Computed values

Crystal; Space group; System; expt.; Method; Remark; Result
ZnSnF6; R-3; -; -; r2SCAN+rVV10; -; net magnetic moment μ 0.00 Bohr magnetons per atom
LiMgPtAl; F-43m; (331) surface plane; -; r2SCAN; -; surface energy per unit area 1.18 J/m²
Hf5VSb2; I4/mcm; -; -; r2SCAN; -; "theoretical density 11.72 g cm⁻³; ΔE vs. competing phases -10 meV atom⁻¹; cohesive energy per atom 5.63 eV atom⁻¹; electronic density of states at the Fermi level N(EF) 0.78 per eV per atom"
rock-salt LaSe; Fm-3m; -; formation enthalpy = -398.5 kJ/mol (298.15 K, derived from measured atomisation enthalpy, Knudsen effusion mass spectrometry); r2SCAN; -; E_form -2.26 eV atom⁻¹
NbFeAl; Amm2; -; -; r2SCAN; -; E_form -0.30 eV atom⁻¹
Ag2CdSiSe2S2; C2; (100) surface; -; band alignment in G0W0 (on r2SCAN's bands); -; "quasiparticle ionisation energy (IE) from G_0W_0 6.01 eV; G0W0 electron affinity of the most stable surface 4.11 eV"
Zr13Zn2; P-1; -; -; r2SCAN; -; "G 39 GPa; Young's modulus of elasticity 104 GPa"
FeCo4; I4/m; dilute Li dopant; -; r2SCAN; -; "ΔH_sol(Li) 0.33 eV; ΔH_sol(Li) at saturation 0.33 eV; misfit volume of Li -1.1 Å³"
Mg3Cd2In6; P-1; -; -; r2SCAN+rVV10; -; net magnetic moment μ 0.00 Bohr magnetons per atom
Zr2Ga; I4/mcm; -; -; r2SCAN; -; "area-averaged γ of the equilibrium crystal shape (ECS) 1.817 J/m²; flatness of the Wulff construction 1.06; elongation of the equilibrium crystal shape 1; equilibrium morphology sphericity 0.97; formation energy E_f of 5 nm NPs -0.243 eV atom⁻¹"
Cd7In5; C2/m; (010) surface plane; -; r2SCAN; -; "DFT-r2SCAN adsorption energy of atomic hydrogen 0.47 eV; DFT-r2SCAN adsorption energy of atomic oxygen 0.37 eV; r²SCAN adsorption energy difference ΔE_H* − ΔE_O* 0.10 eV"
LaCuO3; Pnma; -; LaCuO3 (P4/mmm): volume = 11.59 Å³/atom (diffraction); r2SCAN+U; -; cell volume per atom 11.6 Å³/atom
MnBe8Sn3Si4P16; I-4; -; -; HSE06; -; calculated VBM–CBM gap 0.00 eV
Mg3PdAl4(HPO4)4(PO4)4·8H2O; P1; -; -; r2SCAN; -; "G 31 GPa; Young's modulus of elasticity 74 GPa"
Ag2InGaSe4; I-4; (110) surface plane; -; r2SCAN+rVV10; perhaps lowered by a distortion; surface energy per unit area 0.70 J/m²
La12MgNi6; Im-3; -; -; r2SCAN+rVV10; -; cell volume per atom 27.7 Å³/atom
Nd2ScSi2; P4/mbm; (201) surface; -; r2SCAN; -; work function 3.51 eV
Sr6CdZr(BO3)6; R-3; -; -; r2SCAN; -; "G 41 GPa; Young's modulus of elasticity 105 GPa"
HfZrIr; Pnma; (001) surface plane; -; r2SCAN; on (001), O next to Hf and Zr, H to Ir; H2O dissociated-state energy with the fragments next to each other (r2SCAN meta-GGA) -3.29 eV
TaFe3Ni12; P4/mmm; -; -; r2SCAN; the magnetic order is undecided; "maximum local moment m_max 3.27 Bohr magnetons; magnetization 0.00 T; magnitude of the spin polarisation of the Fermi-level density of states 0.00 %; energetic preference for ferromagnetism over the lowest-lying alternative ordering -1 meV per magnetic atom"
chalcopyrite AgGaS2; I-42d; -; -; the study of doping limits (r2SCAN, against HSE06's band edges); -; "n-type doping limit below the conduction band minimum 0.62 eV; lowest Fermi level attainable by p-type doping, referenced to the VBM -0.16 eV"
chalcopyrite LiGaTe2; I-42d; (110) surface; -; the study of adsorption in HSE06 (starting from r2SCAN+rVV10's structures); -; HSE06 adsorption energy of CO -0.30 eV
RuB26N27; Cm; -; -; r2SCAN+rVV10; -; cell volume per atom 8.9 Å³/atom
Fe7Ni5; Cmmm; (010) surface plane; -; r2SCAN; -; surface energy per unit area 2.41 J/m²
Ni4Ga3Si; R3; (21-31) surface plane; -; r2SCAN; on the NiGa side of (21−31), next to Ni; "r2SCAN activation energy for dissociation of adsorbed H2 0.12 eV; H2 dissociated-state energy with the fragments next to each other (r2SCAN meta-GGA) -0.52 eV; r2SCAN TS energy for H2 dissociation relative to the gas-phase molecule and clean surface -0.36 eV"
Ca2HgZn2Se5; I-4m2; (001) surface plane; -; r2SCAN+rVV10; -; VBM depth below vacuum 6.27 eV
FeZn; Pm-3m; no spin; -; r2SCAN; -; E_form 0.65 eV atom⁻¹
Sm2Rh3Zn; R-3m; (20-25) surface; -; r2SCAN; -; surface energy per unit area 1.54 J/m²
Nb10Ge7; P-31m; -; -; r2SCAN; -; cell volume per atom 16.7 Å³/atom
Ca3PbTi8F40; Cm; -; -; PBE0; -; "electronic contribution to the dielectric constant 2.13; lowest zone-centre optical mode frequency 23 cm⁻¹; highest zone-centre vibrational frequency including the LO shift 797 cm⁻¹"
SrZrO3; Pnma; no spin; SrZrO3 (Pnma): volume = 13.79 Å³/atom (diffraction); r2SCAN; -; cell volume per atom 13.9 Å³/atom
Bi2Mg2Te5; P-3m1; -; -; r2SCAN, over all directions; -; electron effective mass 0.25 m_0